DFT results

| Formula | Space group | System | Theory | Remark | Result | lab value |
|---|---|---|---|---|---|---|
| Zr2VB2 | P4/mbm | - | DFT (r2SCAN) | - | formation energy -0.64 eV/atom | - |
| CuO (copper(II) oxide) | C2/c, monoclinic | - | r²SCAN+U+rVV10 | - | ρ_calc 6.90 g cm⁻³; E_compound − E_competing phases 67 meV atom⁻¹ | CuO (monoclinic, C2/c): density 6.4 g/cm³ (298 K) |
| ZnWO3 | Fddd | - | hybrid DFT (HSE06) | - | magnetic moment per atom 0.00 μ_B/atom | - |
| GaFe9Lu2 | P-6m2, hexagonal | - | DFT (r2SCAN) | - | bulk modulus B 126 GPa | - |
| CrN (chromium mononitride) | Pm-3m, cubic | - | DFT (r2SCAN) | - | maximum local magnetic moment 1.02 μB; magnetization 0.15 T; spin polarization ratio at the Fermi energy (absolute value) 21 %; energy change from FM to the most stable non-FM ordering -6.2 meV per magnetic atom | CrN (orthorhombic antiferromagnetic, Pnma): ordered moment 2.36 μB (for Cr, neutron diffraction) |
| AlO4N (001) surface | P21, monoclinic | - | DFT (r2SCAN) | may be polar | surface energy 0.37 J/m^2 | - |
| Co3ZnGa3 | Pmm2 | - | DFT (r2SCAN) | - | maximum local magnetic moment 1.07 μB; magnetization 0.01 T; spin polarization ratio at the Fermi energy (absolute value) 1 % | - |
| TiScYO5 | Pbam, orthorhombic | - | DFT (r2SCAN) | - | formation energy -3.67 eV/atom | - |
| Ti3Na2N4 | P-3m1, trigonal | - | DFT (r2SCAN) | - | magnetic moment per atom 0.00 μ_B/atom | - |
| BNO4 | Cc, monoclinic | - | r²SCAN+rVV10 | - | shear modulus 9 GPa; elastic modulus (E) 25 GPa | - |
| Ca5P3 | Pnma | - | hybrid DFT (HSE06) | - | calculated smallest direct band-gap energy E_g,dir 0.35 eV | - |
| V2Ga2S5 | R3m, rhombohedral | start: r²SCAN | spin-polarised G0W0@r²SCAN (with r²SCAN+U's spin-orbit coupling added) | - | spin–orbit-corrected G₀W₀(r²SCAN) bandgap 0.91 eV; conduction band edge spin splitting (r2SCAN+G0W0 with SOC) 0.00 eV; r2SCAN+G0W0+SOC separation between the conduction band edge and the lowest unoccupied d state 1.25 eV | - |
| Be2InSi2N5 | P21 | - | DFT (r2SCAN) | - | atomic volume 9.5 A^3/atom | - |
| Co2Y2Se5 | P42/nmc, tetragonal | - | r²SCAN+rVV10 | - | maximum local magnetic moment 2.27 μB; magnetization 0.00 T; energy change from FM to the most stable non-FM ordering -138 meV per magnetic atom | - |
| GaMn2Po | I4/mmm, tetragonal | - | r²SCAN with spin-orbit coupling in second variation | - | r2SCAN orbital moment on the atom with the largest magnetic moment 0.054 μB | - |
| Ta5LaN4 | I-4m2, tetragonal | - | DFT (r2SCAN) | - | ρ_calc 12.58 g cm⁻³; E_compound − E_competing phases 155 meV atom⁻¹; cohesive energy per atom 7.36 eV/atom; Fermi-level density of states 0.38 per eV per atom | - |
| NbLaO3 | Pnma, orthorhombic | double counting: following, bands: r2scan, kelvin: 600 | r²SCAN+DMFT at 600 K, paramagnetic | - | gap in the paramagnetic DMFT spectral function 0.0 eV; maximum single-axis long-lived local moment of the paramagnetic phase from DMFT 0.60 μB; maximum DMFT instantaneous local moment √⟨m_z²⟩ 1.63 μB | - |
| CuPd2CoGe2 | C2/m, monoclinic | - | DFT (r2SCAN) | - | maximum local magnetic moment 1.55 μB; magnetization 0.00 T; spin polarization ratio at the Fermi energy (absolute value) 0.00 %; energy change from FM to the most stable non-FM ordering -27 meV per magnetic atom | - |
| GaCo3Nd2 | R-3m, rhombohedral | - | DFT (r2SCAN) | - | ρ_calc 8.33 g cm⁻³; Fermi-level density of states 0.651 per eV per atom | - |
| RuBa3O5 | P4/mmm, tetragonal | - | DFT (r2SCAN) | - | atomic volume 15.6 A^3/atom | - |
| Bi2CoTe5 | P-1 | - | r²SCAN+rVV10 | - | atomic volume 30.9 A^3/atom | - |
| TiCuSe2 | R3m, rhombohedral | spin polarization neglected | DFT (r2SCAN) | - | formation energy -0.87 eV/atom | - |
| AgV2La | Pmma, orthorhombic | - | the learned potential PET-OMATPES, at its own relaxed structure and not DFT's | - | volume V after geometry optimisation with a machine-learned force field 20.99 A^3/atom; ML-potential energy of formation for structures optimised with the same potential -0.093 eV/atom; energy relative to competing phases from a machine-learning potential at its own optimized geometries 46 meV atom⁻¹ | - |
| Mn3Ti5C | P4/mmm, tetragonal | - | DFT-PBEsol | - | atomic volume 12.7 A^3/atom | - |
| Y2Mn3S3Cl6 | R-3c | - | DFT (r2SCAN) | - | formation energy -1.84 eV/atom | - |
| U2ZnGa3 | P63/mmc | (21-30) surface | DFT (r2SCAN) | - | surface energy 1.32 J/m^2 | - |
| LuFe2CrO6 | P1 | transition: Curie | r²SCAN linear response | - | Weiss temperature from linear-response exchange parameters -904 K | - |
| Pd2RhCo | P-6m2, hexagonal | - | DFT (r2SCAN) | - | shear modulus 76 GPa; elastic modulus (E) 202 GPa | - |
| V2AgAl | P4/nmm | - | DFT (r2SCAN) | - | ρ_calc 6.53 g cm⁻³; cohesive energy per atom 4.15 eV/atom; Fermi-level density of states 0.14 per eV per atom | - |
| PdMnNb2 | I4/mmm, tetragonal | j: 0.85, double counting: fixed, bands: r2scan, kelvin: 600 | r²SCAN+DMFT at 600 K with J = 0.85 eV and a fixed double counting | - | smaller of the magnetic-ion shares of the valence and conduction band edge states in DMFT, taken as 0 when no gap exists or a wide band sets it 0.00 % | - |
| CuNiFe2Y2Er2C4 (101) surface | P-4m2, tetragonal | - | DFT (r2SCAN) | - | surface energy 1.80 J/m^2 | - |
| CdNa3OF3 (112) surface | P4/mmm, tetragonal | - | DFT (r2SCAN) | - | surface energy 0.69 J/m^2 | - |